Computed values

Compound  Space group  Method  Result  measured
NaKS  Pnma  r2SCAN  mean atomic volume 24.9 Å³/atom  -
Ga3Rh  P4_2/mnm  r2SCAN  signed spin polarisation of the current (majority +, minority −) 0.0 %; minimum plasma frequency over all directions 1.54 eV; largest principal plasma frequency 2.26 eV; ρλ product 59.6 10⁻¹⁶ Ω m²; resistivity–mean free path product along the most favorable axis 39.4 10⁻¹⁶ Ω m²; ρλ along the worst axis 80.2 10⁻¹⁶ Ω m²  -
Al7Ni3CoLi3  R3m  PBEsol  electrical resistivity of a square nanowire 8 nm wide at 300 K 19.8 uOhm cm  -
CsGeIBr2  Amm2  r2SCAN+rVV10, averaged at 300 K  average hole effective mass 0.12 mₑ  -
tetragonal antiperovskite dilithium hydroxide chloride  -  BSE on r2SCAN  Li K-edge XLD 11.550 Mb; energy of the first Li K-edge peak below the conduction band minimum (BSE) 1.0 eV  -
Al2Ba  Fd-3m  r2SCAN  width of the spectral range with hyperbolic behavior 0.00 eV; chroma in the L*a*b* color space 3; CIELAB L* 80; a* value 3; b* value -2; lowest of the three principal plasma energies 4.88 eV  -
magnesium antimonate  P-31m  r2SCAN  mean atomic volume 11.7 Å³/atom  MgSb2O6 (P42/mnm): volume = 10.97 Å³/atom (diffraction)
lithium zinc orthogermanate  I-4m2  HSE06  theoretical bandgap 3.76 eV  -
CuSrSi  P2_13  r2SCAN  E_form -0.37 eV atom⁻¹  -
hafnium(IV) sulfide  Pnma  r2SCAN, of the electrons alone, at long wavelengths  optical birefringence 0.089; refraction index 3.341  HfS2 (P-3m1): refractive index = 2.49
As2Te3  P-3m1  r2SCAN, averaged at 300 K  average hole effective mass 0.22 mₑ  As2Te3 (monoclinic, P21/c): hole mass = 0.5 m_e (density-of-states)
Ir3Lu2Li7  P4/mmm  PBEsol  volumetric mass density 7.70 g/cm^3; total density of states (TDOS) at E_F 0.35 per eV per atom  -